DFT results

According to DFT (PBEsol), the (110) surface of Co2NiGa3 (P4/mmm) (5.9 Å film) has a density of states within about 0.2 eV of the Fermi energy of 0.906 states/eV per atom.
At the SOGGA level, rhombohedral Cu$_3$NiCo(11$\bar{2}$0) surface (R3m, No. 160) (6.2 Å film) shows a density of states within about 0.2 eV of the Fermi energy of 0.927 states/eV per atom, a spin polarisation near the Fermi level of -53.46 % and a largest on-site spin moment of 1.838 μ_B.
According to DFT (PBEsol), monoclinic Zn$_8$Cu$_4$Ag (C2/m, No. 12) has a density of states within about 0.4 eV of the Fermi energy of 0.203 states/eV per atom.
According to DFT (PBEsol), mercury on the cadmium site in tetragonal CdY$_2$Ge$_2$ (P4/mbm, No. 127) (1 in 6) has a substitution energy of 0.04 eV.
According to BEEF-vdW, monoclinic La$_6$NO$_5$(010) surface (C2/m, No. 12) (16.3 Å film) (remark: doubtful: it includes the strain energy of another functional's geometry) has a surface energy of 1.15 J m⁻².
According to r2SCAN meta-GGA, cubic SnNiMn(110) surface (F$\bar{4}$3m, No. 216) (4.1 Å film) has an average nearest-neighbor distance ⟨d$_{NN}$⟩ of 2.425 angstrom, a slab thickness between the outermost nuclei of 2.231 angstrom and a minimum interatomic distance of 2.382 angstrom.
According to HSE06 hybrid DFT, neutral tin on the silver site in orthorhombic Sn$_5$Ag (Fmmm, No. 69) (24-atom cell, Sn-rich) (remark: doubtful: it includes the strain energy of another functional's geometry) has a formation energy of 1.49 eV.
At the DFT (PBEsol) level, gold on the platinum site (4-fold site) in tetragonal Pt$_3$RuSr$_2$Ge$_4$ (P$\bar{4}$m2, No. 115) (1 in 9) (remark: doubtful: it relaxed to a cell whose proportions differ from the given one's by over 8%) shows a density of states within about 0.4 eV of the Fermi energy of 0.435 states/eV per atom.
At the HSE06 hybrid DFT level, bismuth on the tellurium site (site 1 of 3) in orthorhombic ordered Hg$_{0.25}$Zn$_{0.75}$Te (Pmn2$_1$, No. 31) (1 in 16) shows a computed widest DOS gap near the Fermi level E$_F$ of 1.304 eV and a computed occupied-unoccupied gap of 0.000 eV.
According to DFT (PBEsol), rhombohedral Al$_9$Ag$_2$CuTi$_3$ (R3, No. 146) has a V/N of 17.3 A^3/atom.
According to MS0, bismuth on the silicon site in tetragonal W$_2$LaSi$_2$C (P4/mmm, No. 123) (1 in 8) has a density of states within about 0.4 eV of the Fermi energy of 0.448 states/eV per atom.
At the DFT-LDA level, a neutral nitrogen interstitial defect in tetragonal ordered Ta$_{0.125}$Nb$_{0.875}$ (I4/mmm, No. 139) (32-atom cell) shows a density of states within about 0.4 eV of the Fermi energy of 1.236 states/eV per atom.
At the DFT (PBEsol) level, lead on the silver site in rhombohedral silver indium selenide (R$\bar{3}$m, No. 166) (1 in 7) shows a density of states within about 0.4 eV of the Fermi energy of 0.192 states/eV per atom.
According to DFT (PBEsol), monoclinic Cu$_3$LaP$_2$(100) surface (C2/m, No. 12) (13.2 Å film) has an average nearest-neighbor distance ⟨d$_{NN}$⟩ of 2.419 angstrom, a slab thickness between the outermost nuclei of 11.52 angstrom and a minimum interatomic distance of 2.240 angstrom.
According to r2SCAN+SOC, the (110) surface of CsUAuSe3 (Cmcm) (8.0 Å film) has a largest on-site spin moment of 2.072 μ_B and a maximum on-site orbital magnetic moment (absolute value) of 1.122 μ_B.
At the HSE06+D3 level, CdAlCl4 (P-1) shows a unit-cell edge length a of 6.620 angstrom, a unit cell dimension b of 6.635 angstrom, a cell length c of 9.498 angstrom, a density of 2.656 g cm⁻³, an average nearest-neighbor distance ⟨d$_{NN}$⟩ of 2.221 angstrom and a mean spacing of neighbouring layers of 9.225 angstrom. Experimentally, it has b = 6.555 Å (single crystal, single-crystal structure determination, on the paper's own axes).
According to HSE06 hybrid DFT, hexagonal Sn$_3$Ni$_2$RhSc$_3$(10$\bar{1}$0) surface (P$\bar{6}$2m, No. 189) (6.3 Å film) (remark: doubtful: it includes the strain energy of another functional's geometry) has a surface energy of 1.61 J m⁻².
According to PBEsol+SOC, rhombohedral CoLa$_2$Sr$_2$Te$_2$O$_{12}$ (R$\bar{3}$, No. 148) has a net spin moment of 0.16 μB per atom.
At the DFT (PBEsol) level, tetragonal InRh$_2$Nb$_2$ (I4/mmm, No. 139) (remark: doubtful: the average over energy may be far from the value at the Fermi level itself, and can even change the other way) shows a density of states within about 0.4 eV of the Fermi energy of 0.808 states/eV per atom.
At the PET-OMat-S (machine-learned potential) level, cubic SnIrHf(110) surface (F$\bar{4}$3m, No. 216) (11.1 Å film) shows a surface energy of 1.29 J m⁻².
According to HSE06 hybrid DFT, YScAlIn3Te6 (C2) (remark: doubtful: it includes the strain energy of another functional's geometry) has an E$_{form}$ of -0.81 eV per atom.
At the r2SCAN meta-GGA level, phosphorus on the nitrogen site (next to 2 In, 2 Sc and 2 Y) in monoclinic In$_3$Sc$_4$YN$_8$ (C2/m, No. 12) (1 in 16) shows a unit-cell edge length a of 21.64 angstrom, a unit cell dimension b of 3.315 angstrom, a cell length c of 5.705 angstrom, an average bond length at the dopant site (6 nearest neighbors) of 2.496 angstrom and a lattice volume change on a per-atom basis of 3.923 %.
According to r2SCAN meta-GGA, monoclinic ordered Sn$_{0.125}$Ge$_{0.875}$ (C2/m, No. 12) has a unit-cell edge length a of 14.20 angstrom, a unit cell dimension b of 8.196 angstrom and a cell length c of 7.089 angstrom.
At the DFT-LDA level, a neutral Si vacancy (site 3 of 4) in Si7C3 (I-4m2) (50-atom cell, C-rich) (remark: doubtful: it includes the strain energy of another functional's geometry) shows a formation energy of -2.64 eV.
At the SevenNet-l3i5 (machine-learned potential) level, trigonal TiBaAsPO$_8$ (P3, No. 143) shows an E$_{form}$ of -2.39 eV per atom.
According to r2SCAN meta-GGA, the (001) surface of Au5Cu6Zn (Immm) (17.7 Å film) has a computed electronic band gap of 0.00 eV.
At the HSE06 hybrid DFT level, trigonal PtRbCsC$_2$ (P3m1, No. 156) shows a computed lowest direct bandgap of 1.936 eV.
At the LC-ωPBE level, a neutral Rb vacancy in RbKPtTe2 (Imm2) (40-atom cell) (remark: doubtful) shows a computed widest DOS gap near the Fermi level E$_F$ of 3.310 eV, a computed occupied-unoccupied gap of 3.310 eV and a total spin moment per cell of 1 μ_B.
According to r2SCAN meta-GGA, the (100) surface of Cd4SnSe5 (I4/mmm) (4.0 Å film) has an average nearest-neighbor distance ⟨d$_{NN}$⟩ of 2.635 angstrom, a slab thickness between the outermost nuclei of 2.934 angstrom and a minimum interatomic distance of 2.582 angstrom.
At the HSE06 hybrid DFT level, tetragonal ordered Hf$_{0.5}$Zr$_{0.5}$TaSi(100) surface (I4mm, No. 107) (3.8 Å film) shows a work function of 3.88 eV.
At the HSE06 hybrid DFT level, rhombohedral RhKF$_6$(11$\bar{2}$0) surface (R$\bar{3}$m, No. 166) (11.3 Å film) (remark: doubtful: this k-mesh is coarse for a metal) shows an ionization potential (IP) of 9.75 eV.
According to RS-DDH, molybdenum on the titanium site in half-Heusler PtTiGe (1 in 8) has a computed widest DOS gap near the Fermi level E$_F$ of 0.411 eV, a computed occupied-unoccupied gap of 0.407 eV, a total spin moment per cell of 2 μ_B and a largest on-site spin moment of 1.452 μ_B.